DFT results

crystal & symmetry & case & method & result & experiment \\
\hline
Al₂SnI₆ & R3, No. 146 & with the lattice vectors of Ga₂SnI₆ & rev-vdW-DF2 & theoretical minimum direct energy gap 2.069 eV & - \\
Y₃GaO₆ & Cmc2₁, No. 36 & - & DD-r2SCANH & theoretical minimum direct energy gap 6.605 eV & band gap = 5.49 eV (powder, UV-visible absorption) \\
LaTaN₂O & Fmmm, No. 69 & - & DD-RSH-CAM & theoretical minimum direct energy gap 1.506 eV & LaTaN2O (alloy, Imma): band gap = 2.0 eV (optical measurement) \\
SrGaSiH & P3m1, No. 156 & (101̄0)-plane biaxial strain: +2.4% & WC & theoretical minimum direct energy gap 0.961 eV & - \\
In₄AlP₄Sb & Imm2, No. 44 & - & HSE06 hybrid DFT & theoretical minimum direct energy gap 1.025 eV; median ħω of optical transitions 4.631 eV & - \\
AgSbF₄ & P4/mmm, No. 123 & - & HSE06 hybrid DFT & theoretical minimum direct energy gap 3.925 eV; orientationally averaged effective hole mass (harmonic average) 1.697 mₑ; median ħω of optical transitions 9.248 eV & - \\
C₃H₂₀Cl₂N₂O₅Pt & P1̄, No. 2 & - & r2SCAN+D3(BJ) & theoretical minimum direct energy gap 2.358 eV & - \\
C₁₀H₈Br₂F₂N₂Pd & P1̄, No. 2 & at 0.5 GPa & HSEsol & theoretical minimum direct energy gap 3.666 eV & - \\
ZnSnAsP & I212121 & - & OFR2 & theoretical minimum direct energy gap 0.485 eV & - \\
KAuS₂O₈ & P1̄, No. 2 & - & HSE06 hybrid DFT & theoretical minimum direct energy gap 3.754 eV & - \\
LiCu3ZrTe4 & P-43m & +2.4% shear strain between [001] and [110] & r2SCAN meta-GGA & theoretical minimum direct energy gap 1.948 eV & - \\
Zn₃PbHg₂S₆ & P1, No. 1 & - & PBEsol0 & theoretical minimum direct energy gap 2.843 eV & - \\